First-principles data

When In2TaSbO8 (No. 8) is calculated with GGA-PBEsol, the formation energy is -1.9 eV/atom. We ran GGA-PBEsol on a neutral F interstitial in Li2AgCl3 (Immm) (30-atom cell) and found that its largest shift of a host atom is 0.714 Å. When gallium on the aluminum site (site 3 of 6) in Ru4IrCu3Al6 (No. 38) (16.7% Ga doping) is calculated with GGA-PBEsol, the density of states within about 0.4 eV of the Fermi level is 0.505 states/eV per atom. We ran PET-OMat-S (machine-learned potential) on neutral copper at an interstitial site in rock-salt SnTe (No. 225) (32-atom supercell, Te-rich conditions) and found that its formation energy is 0.9 eV. We ran GFN1-xTB (tight binding) on ordered Ge0.9Sn0.05Si0.05 (No. 8) and found that its bulk modulus is 69 GPa. When Al substituting for Si (site 2 of 4) in Zr3TiSi4 (Pm) (1 in 16) is calculated with r²SCAN, the substitution energy is 0.7 eV. When the Mg2Sn3O8 (100) surface (No. 12) (film 4.9 angstroms in thickness) is calculated with PBE+D3(BJ) (remark: doubtful: it includes the strain energy of another functional's geometry), the surface energy is 0.9 J/m2. We ran r²SCAN on the ordered Cd0.5Hg0.5S0.5Se0.5 (11-20) surface (No. 160) (film 6.5 angstroms in thickness) and found that its calculated band gap is 1.5 eV. When AgCuNiSn (F-43m) is calculated with r²SCAN (remark: without LO-TO splitting), the highest zone-center phonon frequency is 184 cm-1. When the CoNiGeSi (100) surface (No. 4) (film 4.5 angstroms in thickness) is calculated with PET-OMat-S (machine-learned potential), the surface energy is 0.9 J/m2. When NbW (No. 65) is calculated with GGA-PBEsol, the lattice constant a is 3.205 Å, the lattice constant b is 4.516 Å, the lattice constant c is 4.541 Å, the density is 13.98 g/cm³, the mean distance to the nearest neighbour is 2.769 Å and the shortest distance between two atoms is 2.769 Å. We ran GGA-PBEsol on chalcopyrite ZnGeAs2 (No. 122) and found that its volume is 23 Å³/atom. As measured, it has a volume of 22.40 Å³/atom (diffraction).